According to DFT-LDA, Ag2InO4 (I41/a, no. 88) has a DOS near E_F (about ±0.4 eV) of 0.467 states/eV per atom.
At the r²SCAN level, Ca5S2Se4Sr (C2/m, no. 12) shows an average nearest-neighbor distance around Sr (CN = 6) of 3.026 Å and an average nearest-neighbor distance around Ca (CN = 6) of 2.945 Å.
At the rev-vdW-DF2 level, C3Pb2Sn3 (R3m, no. 160) shows a calculated energy band gap of 0.0 eV.
At the GGA-PBEsol level, RhRu2Ta (I-4m2, no. 119) (remark: doubtful) shows an EPC constant λ of 0.581.
At the DFT-LDA level, GaO3Pb (P-31m, no. 162) shows a lowest Γ-point phonon frequency excluding acoustic modes (imaginary reported as negative) of 82.54 1/cm.
At the r²SCAN level, SnSi2 (I-4m2) (remark: without LO-TO splitting) shows a highest phonon wavenumber at q = 0 (without LO–TO splitting) of 444 1/cm.
According to GGA-PBEsol, Sc2Ti2SiGe (Imma) has a DOS near E_F (about ±0.4 eV) of 0.906 states/eV per atom, a maximum zone-centre vibrational frequency of the computational cell of 331.1 1/cm and an energy of mixing ΔE_mix (reference states: ScTiSi and ScTiGe, both in space group P4/nmm) of 0.187 meV atom⁻¹.
According to DFT-LDA, LaNi2P2 (I4/mmm, no. 139) (+2% biaxial strain in the (001) plane) has a calculated energy band gap of 0.0 eV. Experiment gives unstrained LaNi2P2 (I4/mmm) a band gap of 0 eV (a metal, no gap).